{"compound": "ZnMg2Cl6", "space_group": "#12", "system": "2D sheet, layer count 2", "method": "PET-OMat-S+D3(BJ) (machine-learned potential)", "energy of cleavage [J m-2]": 0.22}
{"compound": "TaNbCN", "space_group": "R3m", "system": "neutral O interstitial, 28-atom cell, from the pure elements", "method": "MACE-MPA-0 (machine-learned potential)", "ΔE_f [eV]": -0.10}
{"compound": "B27 TiSi", "system": "(100) slab, 12.9 Å thick", "method": "PBE", "remark": "doubtful: it includes the strain energy of another functional's geometry", "surface energy [J m-2]": 2.49}
{"compound": "SnGeBi4Te8", "space_group": "#12", "system": "2D sheet, thickness 1 layer", "method": "rev-vdW-DF2", "electron affinity [eV]": 4.45}
{"compound": "B3BiAsSb", "space_group": "#156", "method": "PBEsol", "mean atomic volume [A^3/atom]": 17.1}
{"compound": "ordered AlAs0.5Sb0.5", "space_group": "#156", "system": "neutral Al-on-As antisite defect (Al_As) (site 2 of 3), 48-atom cell, μ_i = μ_i(pure element)", "method": "BLYP+D4", "remark": "doubtful: it includes the strain energy of another functional's geometry", "ΔE_f [eV]": 2.81}
{"compound": "Zn2Cl3Br", "space_group": "P3m1", "method": "PBE+D3(BJ)", "calculated E_g [eV]": 3.22}
{"compound": "ordered Ta0.5Nb0.5P", "space_group": "#25", "system": "S at the P position (S_P) (next to 2 Nb and 4 Ta), 25% S doping", "method": "r2SCAN", "remark": "doubtful: the average over energy may be far from the value at the Fermi level itself, and can even change the other way", "DOS within ~0.4 eV of E_F [states/eV per atom]": 0.288}
{"compound": "ordered Zr0.5Ti0.5O2", "space_group": "#18", "system": "(010) slab, 10.3 Å thick", "method": "WC", "electron affinity [eV]": 3.80}
{"compound": "ordered Zn0.75Cd0.25O", "space_group": "#215", "method": "PBE", "electron band mass [m0]": 0.07}
{"compound": "NbZr4C3N2", "space_group": "#44", "method": "rSCAN", "remark": "doubtful: it includes the strain energy of another functional's geometry", "heat of formation [eV per atom]": -1.37}
{"compound": "Ta2Y3La3O14", "space_group": "#6", "method": "r2SCAN", "remark": "doubtful", "electron band mass [m0]": 1.53}
{"compound": "FeTeSe", "space_group": "#31", "system": "Mn at the Fe position (Mn_Fe), 25% Mn doping", "method": "PBE", "calculated energy gap between occupied and unoccupied states [eV]": 0.000}
{"compound": "spinel Ge3N4", "system": "Ga at the Ge position (Ga_Ge) (4-fold site), sublattice concentration 1/12", "method": "LDA", "remark": "doubtful: the moment doesn't fit the electron count, so bands are partly filled on this k-mesh", "net μ_spin per cell [μB]": 0.886, "maximum spin magnetic moment on a single atom [μB]": 0.072}
{"compound": "orthorhombic tridymite (SiO2)", "space_group": "C2221", "method": "Tersoff (force field)", "mean atomic volume [A^3/atom]": 15.7, "lab value": "volume = 15.08 Å³/atom (diffraction)"}
{"compound": "ordered Zr0.5Ti0.5C", "space_group": "#166", "system": "P at the C position (P_C), 25% P doping", "method": "LAK", "DOS within ~0.4 eV of E_F [states/eV per atom]": 0.180}